AgCu2(11-20) slab (space group P-3m1, trigonal), 5.4 Å film by SG4 (remark: doubtful: the k-mesh, or the interpolation on it, may be too coarse) -> density of states within about 0.2 eV of the Fermi energy 0.347 states/eV per atom
KAg3Te2(110) slab (space group C2/m, monoclinic), 8.6 Å film by r2SCAN -> surface energy σ 0.28 J m⁻²
SiC, ultrathin sheet by TASK -> E_vac − E_CBM 1.66 eV
TiNiSi2 (space group P4/nmm), (101) surface, 9.8 Å film by r2SCAN -> surface energy σ 2.07 J m⁻²
CuSbSe (space group P213) by PBEsol -> density of states within about 0.4 eV of the Fermi energy 0.460 states/eV per atom
SrLa2(10-10) slab (space group P-3m1, trigonal), 13.1 Å film by HSE12s (remark: doubtful: it includes the strain energy of another functional's geometry) -> surface energy σ 0.66 J m⁻²
sulvanite Cu3NbTe4 by HSE06 -> calculated largest gap near EF 1.591 eV, calculated energy of the lowest unoccupied state relative to the highest occupied state 1.591 eV
TaPt3Se6Te2 (space group P3m1), neutral Se vacancy (site 1 of 6), 36-atom cell by r2SCAN+D3(BJ) -> density of states within about 0.4 eV of the Fermi energy 0.296 states/eV per atom
Zr4Co(010) slab (space group Ibam, orthorhombic), 18.9 Å film by HSE06 -> calculated bandgap 0.00 eV
TaCuGe2 (space group P4/nmm, tetragonal), neutral boron interstitial, 32-atom cell, from the pure elements by SOGGA (remark: doubtful: it includes the strain energy of another functional's geometry) -> E_form 2.13 eV
InGa2Al2P5 (space group Cm), (010) surface, 3.9 Å film by PBEsol -> surface energy σ 0.71 J m⁻²
Cd4SnS3Te2 (space group R3m, rhombohedral) by PBEsol (remark: without LO-TO splitting) -> highest-frequency Γ mode without LO–TO splitting 228 1/cm
Cd3Zn5S5Se3 (space group P1, triclinic), neutral sulfur antisite on the selenium site (next to 3 Cd and 1 Zn), 32-atom cell, from the pure elements by r2SCAN -> E_form -0.31 eV
B4PAs2Sb (space group R3m, rhombohedral) by LDA (remark: doubtful: it includes the strain energy of another functional's geometry) -> formation energy 0.05 eV/atom
CsInBr2 (space group C2/c, monoclinic) by PET-OMAD-S (machine-learned potential) -> volume 40.4 Å3/atom
Cu2InAlO4 (space group Pmma, orthorhombic), neutral aluminum vacancy, 32-atom cell by mBEEF -> net spin magnetic moment per cell 3 Bohr magnetons, max. atomic spin moment ms 0.273 Bohr magnetons
Zn5STe4 (space group Imm2, orthorhombic) by MACE-MPA-0 (machine-learned potential) (remark: without LO-TO splitting) -> highest-frequency Γ mode without LO–TO splitting 270 1/cm
YPd7Si2 (space group I4/mmm), (100) surface, 8.0 Å film by PBEsol -> surface energy σ 1.70 J m⁻²
NaAuC2 (space group P4/mmm), (110) surface, 13.1 Å film by HSE06 -> surface energy σ 0.15 J m⁻²
V5MoSi2 (space group P-4m2, tetragonal), iron-for-vanadium substitution (site 1 of 2), 1 in 20 by HLE17 -> density of states within about 0.4 eV of the Fermi energy 1.068 states/eV per atom
Mo2CrMn3 (space group R-3m, rhombohedral), neutral molybdenum antisite on the manganese site, 24-atom cell by HSE06 -> density of states within about 0.4 eV of the Fermi energy 0.807 states/eV per atom
Cs3PtH5 (space group P4/mbm), Au substituting for Pt, 1 in 4 by mTASK -> net spin magnetic moment per cell 0.999 Bohr magnetons, max. atomic spin moment ms 0.041 Bohr magnetons
Ag2Cu3, (101) film, about 8 Å thick by HSE12 -> density of states within about 0.2 eV of the Fermi energy 0.250 states/eV per atom
β-MoGe2 (space group I4/mmm), Cd substituting for Mo, 1 in 9 by PBEsol -> substitution energy E_sub 3.11 eV
MgCu2SiS2Te2 (space group Fmm2) by PBEsol -> compression modulus 64 GPa
Hf3MoRu2(110) slab (space group P4/mmm, tetragonal), 6.8 Å film by optB88-vdW -> density of states within about 0.2 eV of the Fermi energy 1.096 states/eV per atom
Cu2CdGeTe4 (space group I-42m), Rh substituting for Cd, 1 in 4 by HSE06 (remark: doubtful: it includes the strain energy of another functional's geometry) -> substitution energy E_sub 1.54 eV
HfPTe(100) slab (space group Immm, orthorhombic), 10.8 Å film by HSE06 -> E_vac − E_VBM 4.68 eV
LaNbO4 (space group I41/a, tetragonal), zinc-for-niobium substitution, 1 in 10 by HSE06 -> calculated largest gap near EF 3.748 eV, calculated energy of the lowest unoccupied state relative to the highest occupied state 0.347 eV, net spin magnetic moment per cell 3 Bohr magnetons, max. atomic spin moment ms 0.598 Bohr magnetons; vs lab value: undoped LaNbO4 (monoclinic fergusonite, C2/c): band gap = 4.35 eV (powder, UV-vis diffuse reflectance)
MgPtSn(10-10) slab (space group P-62m, hexagonal), 10.7 Å film by HSE06 (remark: doubtful: it includes the strain energy of another functional's geometry) -> surface energy σ 1.20 J m⁻²
Zr2TaSi2(100) slab (space group P4/mbm, tetragonal), 17.1 Å film by vdW-DF-C09 -> E_vac − EF 3.46 eV
Sr9CaSi6 (space group C2/m, monoclinic), neutral strontium vacancy (site 1 of 3), 32-atom cell by PBEsol -> mean outward NN displacement Δr around the defect 0.127 Å, maximum change in position of a host atom 0.227 Å